Computed values

PET-OMat-S (machine-learned potential) run on RhCu in P-6m2 (remark: without LO-TO splitting) finished: highest zone-center phonon = 247 cm-1
MACE-MPA-0+D3(BJ) (machine-learned potential) run on orthorhombic SbTaO4 in Cmmm, no. 65 (remark: without LO-TO splitting) finished: highest zone-center phonon = 685 cm-1
SevenNet-0 (machine-learned potential) run on hexagonal HfTaN2 in P-6m2, no. 187, 2 GPa (remark: without LO-TO splitting) finished: highest zone-center phonon = 636 cm-1
MACE-MPA-0 (machine-learned potential) run on L12 TaIr3 (remark: without LO-TO splitting) finished: highest zone-center phonon = 167 cm-1
Tersoff (force field) run on SiGe in Pmma, at 6 GPa (remark: without LO-TO splitting) finished: highest zone-center phonon = 557 cm-1 [measured: Si0.5Ge0.5 (diamond-type random alloy, Fd-3m): highest zone-centre phonon = 490 cm⁻¹ (film, 300 K, Raman scattering)]
MACE-MPA-0 (machine-learned potential) run on NiAs-type PtSn in P63/mmc, no. 194 (remark: without LO-TO splitting) finished: highest zone-center phonon = 162 cm-1
DFT (LDA) run on 2H-MoTe2 in P63/mmc, no. 194, +2% biaxial strain in (0001), no Poisson relaxation (remark: without LO-TO splitting) finished: highest zone-center phonon = 288 cm-1 [measured: unstrained MoTe2 (P63/mmc): highest zone-centre phonon = 290 cm⁻¹ (micro-Raman)]
vdW-DF-cx run on Cu2CN2 in I4/mmm, -2.25% biaxial strain in the (100) plane (remark: without LO-TO splitting) finished: highest zone-center phonon = 1959 cm-1
SevenNet-l3i5 (machine-learned potential) run on monoclinic TiWGe2Si2 in C2, no. 5 (remark: without LO-TO splitting) finished: highest zone-center phonon = 380 cm-1
MACE-MPA-0 (machine-learned potential) run on monoclinic H2CdSiO4 in Pm, no. 6 (remark: without LO-TO splitting) finished: highest zone-center phonon = 2896 cm-1
PET-OMat-S (machine-learned potential) run on orthorhombic ZrTaSiGe in Pmm2, no. 25 (remark: without LO-TO splitting) finished: highest zone-center phonon = 332 cm-1
DFT-PBE run on fluorite-type Al2Cu in Fm-3m, no. 225, +3% biaxial strain in (001), no Poisson relaxation (remark: without LO-TO splitting) finished: highest zone-center phonon = 265 cm-1
PET-OMAD-S (machine-learned potential) run on tetragonal Na4IrO4 in I4/m, no. 87, 15 GPa (remark: without LO-TO splitting) finished: highest zone-center phonon = 768 cm-1
PET-OMat-S (machine-learned potential) run on tetragonal Zn4SnSiO8 in I-4, no. 82, -1.5% biaxial strain in (110), no Poisson relaxation (remark: without LO-TO splitting) finished: highest zone-center phonon = 854 cm-1
PET-OMAD-S (machine-learned potential) run on trigonal Ca6Bi3Br2Cl in P31m, no. 157 (remark: without LO-TO splitting) finished: highest zone-center phonon = 214 cm-1
DFT-PBEsol run on monoclinic Ta2As3P in Cm, no. 8 (remark: without LO-TO splitting) finished: highest zone-center phonon = 347 cm-1
DFT-PBEsol run on orthorhombic Cd3Hg3Zn2Se8 in Cmm2, no. 35 (remark: without LO-TO splitting) finished: highest zone-center phonon = 211 cm-1
DFT-PBE run on rhombohedral IrCo3Si4 in R3, no. 146, -3% (0001) biaxial strain (remark: without LO-TO splitting) finished: highest zone-center phonon = 440 cm-1
PET-MAD-S 1.6 (machine-learned potential) run on cubic MgLi2 in Fd-3m, no. 227 (remark: without LO-TO splitting) finished: highest zone-center phonon = 505 cm-1
MACE-MPA-0 (machine-learned potential) run on orthorhombic CSi2O6 in C222, no. 21 (remark: without LO-TO splitting) finished: highest zone-center phonon = 1206 cm-1
DFT-r2SCAN run on cubic TaMo in Pm-3m, no. 221, +1.5% (111) biaxial strain (remark: without LO-TO splitting) finished: highest zone-center phonon = 228 cm-1
DFT-PBEsol run on MgSiCSe in R3m (remark: without LO-TO splitting) finished: highest zone-center phonon = 989 cm-1
DFT-PBEsol run on hexagonal Sc2O2S in P63/mmc, no. 194, uniaxial strain ε = +0.5% along [1-100] (remark: without LO-TO splitting) finished: highest zone-center phonon = 606 cm-1
PET-OMAD-S (machine-learned potential) run on Sn3GeSi3 in Cm (remark: without LO-TO splitting) finished: highest zone-center phonon = 453 cm-1